First-principles data

We ran PBEsol on a neutral vacancy on the Se sublattice in a sheet of HfSe₂ (36-atom simulation cell) and found that its vertical distance between the top and bottom atoms is 3.367 Å, its average outward displacement of the defect's nearest neighbors is 0.387 Å and its maximum host-atom displacement Δr_max is 0.387 Å. In the lab, Al2O3 (amorphous) shows an electron affinity of 3 eV. We ran SCAN on the (100) facet of theta-Al₂O₃ (C2/m) (11.5 Å thick layer) and found that its electron affinity (EA) is 2.14 eV. When the (11-20) surface of Li2NbBiO6 (R-3) (5.3 Å film) is calculated with PBE, the electron affinity (EA) is 5.72 eV. Experimentally, In0.25Ga0.75N (alloy, wurtzite, P63mc) has a band gap of 2.71 eV (film, spectroscopic ellipsometry). When ordered In₀.₂₅Ga₀.₇₅N (P3m1) is calculated with LDA, the calculated maximum bandgap in the neighbourhood of the Fermi energy is 0.722 eV and the calculated energy gap between occupied and unoccupied states is 0.722 eV. When Ga₂InScO₆ (R3) is calculated with LDA, the effective mass of electrons is 0.30 m₀. We ran PBE0@PBE on a 2D slab of ordered GaSe₀.₂₅S₀.₇₅ (Cm) (3-layer slab) and found that its calculated electronic band gap is 3.18 eV. When the (010) facet of Cd₃SSe₂ (Imm2) (6.4 Å thick layer) is calculated with r²SCAN, the calculated electronic band gap is 2.03 eV. When a neutral vacancy on the Ta sublattice in ordered Ta₀.₅Nb₀.₅N (P-6m2) (36-atom cell, chemical potentials of the pure elements) is calculated with rev-vdW-DF2 (remark: doubtful: it includes the strain energy of another functional's geometry), the E_form is 3.58 eV.